KLiHgTe₂ (#119) | N12-SX | calculated minimum direct energy gap 1.360 eV
SiSe₂ (#72), at 6 GPa | DD-RSH-CAM | calculated minimum direct energy gap 2.781 eV
Rb2KAt3 (P-3m1) | hybrid DFT (HSE06) | calculated minimum direct energy gap 3.879 eV
BeZn₃S₄ (#38) | DD-r2SCANH | calculated minimum direct energy gap 4.517 eV
P₂OS₂ (#36) | HSE06+D3(BJ) | calculated minimum direct energy gap 2.124 eV
wurtzite AlN (P63mc), +0.5% uniaxial strain along [0001] | PBEsol+D3(BJ) | calculated minimum direct energy gap 4.213 eV; vs measured: unstrained AlN (wurtzite, P63mc): band gap = 6.28 eV (300 K)
Be2STe (I-42d), +1.2% biaxial strain in the (001) plane | GAM | calculated minimum direct energy gap 2.432 eV
SrCa₃Te₂S₂ (#65), +1.5% biaxial strain in the (001) plane | DFT (r2SCAN) | calculated minimum direct energy gap 2.231 eV
Pb₂SeTe (#59) | vdW-DF3-opt1 | calculated minimum direct energy gap 0.458 eV; vs measured: PbSe0.5Te0.5 (alloy, Fm-3m): band gap = 0.3 eV (300 K, optical gap)
BiGaO3 (Cm), at 12 GPa | DFT-LDA (remark: doubtful: the cell may not be fully relaxed) | calculated minimum direct energy gap 2.604 eV
Ba₃Ta₂O₈ (#166) | hybrid DFT (HSE06) | calculated minimum direct energy gap 6.138 eV
HgCN₂ (#14), +1.5% biaxial strain in the (010) plane | hybrid DFT (HSE06) | calculated minimum direct energy gap 3.507 eV
Ac₂SeSBr₂ (#115), +0.5% biaxial strain in the (001) plane | HSE12 | calculated minimum direct energy gap 4.450 eV
Sr2Pb (Fm-3m) | DD-RSH-CAM | calculated minimum direct energy gap 0.877 eV
NaAgO2 (C2/m) | DFT (PBEsol) | calculated minimum direct energy gap 1.048 eV
Ag₂PbO₂ (#15), -1.2% biaxial strain in the (010) plane | SCAN+rVV10 | calculated minimum direct energy gap 1.774 eV